Calculated properties

We ran GW (G0W0@PBE) on hexagonal La2O3 (space group P-3m1, #164) and found that its calculated band gap Eg is 5.37 eV. As measured, it has a band gap of 5.5 eV.
When zinc-blende InP (space group F-43m) (+0.5% biaxial strain in the (001) plane) is calculated with PBEsol+D3(BJ), the softest optical mode frequency at q = 0 (negative if unstable) is 308.2 cm^-1.
When monoclinic AlAuRu3B7 (space group Pm, #6) is calculated with WC, the calculated band gap Eg is 0.00 eV.
We ran PBE on cubic Ag4Ni12PdLa6 (space group Im-3m, #229) and found that its maximum site-projected spin moment is 0.000 μB.
When hexagonal FeCuP (space group P-62m, #189) (at 6 GPa) is calculated with PBEsol, the density of states within about 0.2 eV of the Fermi energy is 0.596 states/eV per atom, the spin polarization near EF is -2.63 % and the maximum site-projected spin moment is 1.750 μB.
When monoclinic AlGa3P3As (space group Cm, #8) (-1.5% uniaxial strain along [010]) is calculated with GFN1-xTB (tight binding), the strain energy per atom is 1.569 meV/atom and the longitudinal stress in uniaxial tension (+) or compression (−) is -1.526 GPa.
When monoclinic Ni3RuGe3Si (space group Pm, #6) is calculated with SevenNet-0 (machine-learned potential) (remark: doubtful: it relaxed to a cell whose proportions differ from the given one's by over 8%), the formation energy is -0.38 eV/atom.
When monoclinic SnZnF6 (space group Pm, #6) (+2% biaxial strain in the (100) plane, other dimensions held) is calculated with r2SCAN+D3(BJ)-ATM, the CBM effective mass is 0.50 m_e.
When CuFeC2O6 (space group R-3) is calculated with r2SCAN, the maximum site-projected spin moment is 3.819 μB.
We ran rev-vdW-DF2 on monoclinic PtCrS4 (space group P2/m, #10) (+1.5% uniaxial strain along [001]) and found that its magnetic moment is 0.40 μB per atom.
When W is calculated with RPBE, the average volume per atom is 16.3 Å³/atom. In the lab, W (Im-3m) shows a volume of 15.85 Å³/atom (298 K, diffraction).
We ran PBEsol on rhombohedral Ge3Si3N8 (space group R-3m, #166) and found that its softest optical mode frequency at q = 0 (negative if unstable) is 218.9 cm^-1, its mean electronic dielectric constant ε∞ is 5.989, its n∞ (orientational average) is 2.447 and its Δn (ne − no) is 0.047.